Simulation summary

* hexagonal europium sesquioxide: DFT (r2SCAN) volume 14.3 Å³ per atom; vs lab value: Eu2O3 (Ia-3): volume = 16.05 Å³/atom (diffraction)
* Sn4S2SeTe (Pm), +0.5% biaxial strain in the (100) plane: rev-vdW-DF2 volume 27.9 Å³ per atom
* paraelectric LN, -3% biaxial strain in the (0001) plane: DFT (PBEsol) theoretical smallest direct gap 2.744 eV; vs lab value: unstrained LiNbO3 (R3c): smallest direct gap = 3.8 eV (single crystal, optical absorption)
* rhombohedral ordered Si0.5Sn0.5 (R3m): revPBE+D3(BJ) density of states within about 0.2 eV of the Fermi level 0.108 states/eV per atom